Within DFT (PBE), a (001) thin film of platinum (Pt) (film thickness ~10 Å) is found to have a theoretical band-gap energy of 0.0 eV.
Within DFT (PBEsol), the (11-20) surface of CdPb in R-3m (10.1 Å film) is found to have a theoretical band-gap energy of 0.0 eV.
Within DFT (PBEsol), the (001) surface of ZnSnO3 in C2/m (5.9 Å film) is found to have a theoretical band-gap energy of 2.0 eV. When bulk ZnSnO3 (R-3) is measured, the optical gap is 3.7 eV (at an unstated temperature, by optical absorption).
A nanosheet of GeSb2S2Te2 in R3m (number of layers: 2) was studied in HSE03 (remark: doubtful), where its theoretical band-gap energy equals 0.5 eV.
Within HSE06@PBE, Ge2N2O in Cmc21 is found to have a theoretical band-gap energy of 4.1 eV.
In3AlP4 in Amm2 was studied in SCAN, where its theoretical band-gap energy equals 1.5 eV. Measurements on In3AlP4 (alloy, P63mc) find a band gap of 2.05 eV (nanostructure, 300 K, cathodoluminescence).
The (010) surface of InGaPAs in Cm (4.1 Å film) was studied in HSE06@PBE, where its theoretical band-gap energy equals 2.6 eV.
Within DFT (r2SCAN), wurtzite SiGe in P63mc is found to have a theoretical band-gap energy of 0.7 eV. Experimentally, Si0.5Ge0.5 (alloy, amorphous) has an optical gap of 1.43 eV (film, hydrogenated a-Si,Ge:H, about 50 at.% Ge, magnetron sputtered, Tauc plot).
Within hybrid DFT (HSE06), a Na2CuInP2(001) slab in P-4m2 (21.3 Å thick) is found to have a theoretical band-gap energy of 0.8 eV.
a TeSe(100) slab in C2 (22.3 Å thick) was studied in HSE06@PBE, where its theoretical band-gap energy equals 0.6 eV. Experimentally, bulk Se0.5Te0.5 (alloy, P3121) has an optical gap of 0.75 eV (approximate, nominal composition, optical absorption).
Within DFT (PBE), a WMo(001) slab in P21/m (10.4 Å thick) is found to have a theoretical band-gap energy of 0.0 eV.
Within HSE06@PBE, a GaAlSb2(11-20) slab in R3m (8.6 Å thick) is found to have a theoretical band-gap energy of 1.1 eV.
The (010) surface of PbHfS3 in Pnma (5.7 Å film) was studied in DFT (PBE), where its theoretical band-gap energy equals 1.7 eV.
zinc silicon nitride (ZnSiN2) in P3m1 was studied in DFT (PBEsol), where its theoretical band-gap energy equals 0.7 eV.
Within DFT (PBEsol), a nanosheet of 1T-platinum diselenide in P-3m1 (1L) is found to have a theoretical band-gap energy of 1.3 eV. In the lab, PtSe2 (1T trilayer, P-3m1) shows a band gap of 0.0 eV (few layers, film, 3 layers, 20 K, scanning tunneling spectroscopy).
The (010) surface of HfSiO4 in Cmmm (13.1 Å film) was studied in HSE06@PBE, where its theoretical band-gap energy equals 3.6 eV. As measured, bulk HfSiO4 (amorphous) has a band gap of 6.0 eV.
WMoS3Se in Cm was studied in GLLB-SC, where its theoretical band-gap energy equals 1.5 eV.
Within PBE+D3(BJ), a sheet of Ti2Te2P in R-3m (1 layer) is found to have a theoretical band-gap energy of 0.0 eV. Experimentally, bulk Ti2Te2P (rhombohedral tetradymite type, R-3m) has a band gap of 0 eV (metallic, no gap).
A nanosheet of rhombohedral molybdenum disulfide (1L) was studied in PBE0@PBE, where its theoretical band-gap energy equals 3.0 eV.
A nanosheet of H2NiO2 in P-3m1 (number of layers: 2) was studied in hybrid DFT (HSE06), where its theoretical band-gap energy equals 3.1 eV. Measurements on bulk H2NiO2 (P-3m1) find a band gap of 3.5 eV (powder, UV-Vis diffuse reflectance edge).
a ThNiIn(10-10) slab in P-62m (18.8 Å thick) was studied in r²SCAN+rVV10, where its theoretical band-gap energy equals 0.0 eV.
CsKPdF6 in F-43m was studied in HSE06@PBE, where its theoretical band-gap energy equals 4.5 eV.
ZrPtS2Se2 in Pm was studied in HSE06@PBE, where its theoretical band-gap energy equals 0.9 eV.
ZnCdO2 in P-4m2 was studied in PBE0, where its theoretical band-gap energy equals 2.1 eV.